First-principles data

crystal	symmetry	case	observed	functional	remark	result
Nb2Ti3Mo4	P-3m1	-	-	DFT-PBEsol	without LO-TO splitting	highest Γ-point phonon frequency 266 cm^-1
Sn2TiS6	P-31m	-	-	DFT-HSE06	-	calculated minimum vertical band gap 1.193 eV
dicalcium ruthenate (Ca2RuO4)	Cmce	at 16 GPa	Ca2RuO4 (Pbca) at ambient pressure: volume 12.69 Å³/atom (diffraction)	DFT-r2SCAN	-	V/N 11.5 A^3/atom
HfTa3C4	C2/m	-	-	WC	-	N(E) within ~0.2 eV of EF 0.294 states/eV per atom
MgZn4O5	Immm	+2% biaxial strain in the (001) plane	-	DFT-r2SCAN	-	a 3.076 Å; unit cell dimension b 4.346 Å; lattice parameter c 14.85 Å; mass per unit volume 6.122 g/cm³; average nearest-neighbor distance ⟨dNN⟩ 2.133 Å; shortest Zn–X distance (X in the first shell) 2.138 Å
C8H18N2Te4	C2/m	+0.75% biaxial strain in the (100) plane	-	HSE12	-	calculated minimum vertical band gap 1.979 eV; hole eff. mass (directional harmonic avg.) 0.991 m_e
In4Te2SeS	R3m	+2.25% biaxial strain in the (0001) plane, other dimensions held	-	DFT (LDA)	-	ΔE vs. the undeformed cell 7.812 meV/atom; average in-plane stress (tensile positive) 1.745 GPa
GaAl4B3P8	Cm	-	-	DFT-r2SCAN	-	E_f -0.37 eV per atom
LaNiNb2O7F	P4/mmm	-	-	DFT-HSE06	-	calculated band-gap energy 3.04 eV
SnAs2O7	P6_3/m	-	-	SCAN	-	calculated band-gap energy 3.38 eV
MoTe2	-	sheet, +3.2% biaxial strain in its plane	-	DFT-r2SCAN	-	ΔE vs. the undeformed cell 26.16 meV/atom; avg. in-plane σ2D (tension > 0) 3.395 N/m
Ta3Mn8Zn	P3m1	-	-	MACE-MPA-0 (machine-learned potential)	-	V/N 12.8 A^3/atom
CsKNaAs	P-3m1	-	-	DFT (LDA)	-	CBM effective mass 0.14 m_e
ScAgP2Se6	P-31c	-	-	rev-vdW-DF2	-	V/N 24.2 A^3/atom
Au3Al	Immm	-	-	DFT-r2SCAN	-	E_f -0.23 eV per atom
orthorhombic inverse perovskite Sr3SiO	-	+2.4% biaxial strain in the (001) plane, other dimensions held	-	DFT-r2SCAN	-	CBM effective mass 0.22 m_e